We ran DFT (LDA) on linzhiite (FeSi2) (remark: without LO-TO splitting) and found that its highest optical phonon frequency at Γ is 557 cm⁻¹.
When CaNi2SiAs [I4mm, tetragonal] is calculated with DFT-PBEsol (remark: without LO-TO splitting), the highest optical phonon frequency at Γ is 354 cm⁻¹.
We ran r2SCAN+D3(BJ) on HRhSe2 [Pmn21, orthorhombic] (cell parameters taken from HRhS2) (remark: without LO-TO splitting) and found that its highest optical phonon frequency at Γ is 2298 cm⁻¹.
We ran DFT (LDA) on Ba2RhVO6 [Fm-3m, cubic] (remark: without LO-TO splitting) and found that its highest optical phonon frequency at Γ is 729 cm⁻¹.
When ZrSn2S4Se2 [P3m1] (-3% uniaxial strain along [11-20]) is calculated with HSE06+D3(BJ) (remark: without LO-TO splitting), the highest optical phonon frequency at Γ is 375 cm⁻¹.
We ran r2SCAN+D3(BJ)-ATM on Zr3TiO8 [P-43m, cubic] (+1.6% biaxial strain parallel to (001)) (remark: without LO-TO splitting) and found that its highest optical phonon frequency at Γ is 735 cm⁻¹.
When WP4 [C2/m] is calculated with DFT-PBEsol (remark: without LO-TO splitting), the highest optical phonon frequency at Γ is 525 cm⁻¹.
We ran DFT-PBEsol on Al5P2AsSb2 [I-4m2, tetragonal] (remark: without LO-TO splitting) and found that its highest optical phonon frequency at Γ is 414 cm⁻¹.
We ran DFT-PBEsol on Y2C3N6 [C2/m, monoclinic] (-4.5% biaxial (001) strain at constant perpendicular cell length) (remark: without LO-TO splitting) and found that its highest optical phonon frequency at Γ is 2139 cm⁻¹.
When YSbO4 [P21/c, monoclinic] is calculated with r2SCAN+D3(BJ) (remark: without LO-TO splitting), the highest optical phonon frequency at Γ is 765 cm⁻¹.
When CuO [P42/mmc, tetragonal] (-0.8% uniaxial strain parallel to [100]) is calculated with DFT-HSE06 (remark: without LO-TO splitting), the highest optical phonon frequency at Γ is 516 cm⁻¹. Measurements on unstrained CuO (monoclinic (tenorite), C2/c) find a highest zone-centre phonon of 625 cm⁻¹ (powder, 300 K, Raman spectroscopy).
We ran PET-OMAD-S (machine-learned potential) on Hf2Si2SeS [P4mm] (remark: without LO-TO splitting) and found that its highest optical phonon frequency at Γ is 355 cm⁻¹.